First-principles data

| crystal | space group | system | functional | theoretical smallest direct gap [eV] | experiment |
|---|---|---|---|---|---|
| cubic CaF2 | Fm-3m | -0.5% equibiaxial strain in (001) | PBE+D3 | 7.387 | unstrained CaF2 (fluorite, Fm-3m): smallest direct gap = 11.7 eV (single crystal, Γ15-Γ1 interband transition, above exciton peak, reflection spectra) |
| tetragonal ZnMg2O3 | I4/mmm | under uniaxial strain of -1.6% in the [100] direction | LDA (VWN) | 3.326 | - |
| rhombohedral AlGaAsSb | R3m | +1.6% biaxial strain parallel to (0001), zero out-of-plane strain | HSE06@PBE | 0.696 | - |
| tetragonal PbRbBr2I | P4/mmm | - | GW (G0W0 from PBE) | 2.318 | - |
| monoclinic AlGa2InO6 | Cm | - | GGA-PBE | 2.478 | - |
| corundum-type In2O3 | - | - | GGA-PBE | 1.197 | In2O3 (Ia-3): band gap = 2.95 eV (ceramic, diffuse reflectance) |
| monoclinic InAuCl4 | C2/m | - | GW (G0W0 from PBE) | 2.484 | - |
| monoclinic BiSbSeTe2 | Cm | +3% equibiaxial strain in (001) | HSE06@PBE | 0.633 | - |
| orthorhombic ordered Sc0.6In0.4N | Immm | - | GGA-PBE | 1.067 | - |
| trigonal Sc2GaN3 | P3m1 | - | PBEsol0 | 3.932 | - |
| tetragonal TiO2 | P42/nmc | fixed HfO2 cell | GW (G0W0 from LDA) | 3.257 | unstrained TiO2 (anatase, I41/amd): smallest direct gap = 3.5 eV |
| Ga2AlSbAs2 | Cm | +2% biaxial strain in the (001) plane, other dimensions held | HSE06@PBE | 0.997 | - |
| orthorhombic SnSi2O6 | C222 | fixed GeSi2O6 cell | GGA-PBEsol | 3.485 | - |
| Hf3SSe5 | R3 | +0.5% biaxial strain in the (0001) plane | HSE06@PBE | 2.135 | - |
| CdI2-type HfSe2 | - | - | GW (G0W0 from PBE) | 2.357 | smallest direct gap = 2.02 eV (1T, reflectivity) |
| monoclinic ordered PbS0.375Se0.625 | P2/m | - | LDA | 0.167 | - |
| tetragonal MgNaAs | P4/nmm | +2.4% biaxial strain parallel to (001), zero out-of-plane strain | GLLB-SC | 2.448 | - |
| rhombohedral ordered Mg0.5Zn0.5O | R3m | +0.8% equibiaxial strain in (0001) | GGA-PBEsol | 1.390 | Mg0.5Zn0.5O (alloy, P63mc): band gap = 4.5 eV (film) |
| monoclinic In3P2As | Cc | +1% [001] uniaxial strain, lateral dimensions fixed | PBE0@PBE | 1.516 | - |
| trigonal ordered In0.5Ga0.5S | P3m1 | fixed InGaSe2 cell | HSE06@PBE | 1.299 | - |
| monoclinic ordered WS1.25Se0.75 | Pm | +3% equibiaxial strain in (001) | r2SCAN+D3(BJ) | 1.229 | - |
| trigonal Al2ScInN4 | P3m1 | - | HSE | 2.649 | - |
| monoclinic Al3PAsSb | Cm | +1.5% equibiaxial strain in (001) | GW (G0W0 from PBE) | 1.590 | - |
| rhombohedral ScY3O6 | R3 | - | HSE | 6.309 | - |
| monoclinic GaLuO3 | C2/m | - | r²SCAN | 3.440 | - |
| cubic CdCsBr3 | Pm-3m | fixed CsPbBr3 cell | PBEsol+D3 | 0.620 | unstrained CdCsBr3 (P63/mmc): optical gap = 4.1 eV (experimental value quoted from earlier work) |
| Sn4S7Se | R3m | - | LDA | 0.758 | - |
| cubic KCs2AsI6 | Fm-3m | - | r²SCAN | 2.587 | - |
| monoclinic InYSc4N6 | Pm | - | HSE06+D3(BJ)-ATM | 1.560 | - |
| tetragonal Au2K3Rb3O2 | P-4m2 | - | GGA-PBEsol | 0.208 | - |
| hexagonal BiBr3 | P6322 | -4.5% biaxial strain parallel to (0001), zero out-of-plane strain | LDA | 2.150 | - |
| cubic C | Fd-3m | - | GW (G0W0 from LDA) | 7.340 | smallest direct gap = 7.2 eV (diamond, 298 K) |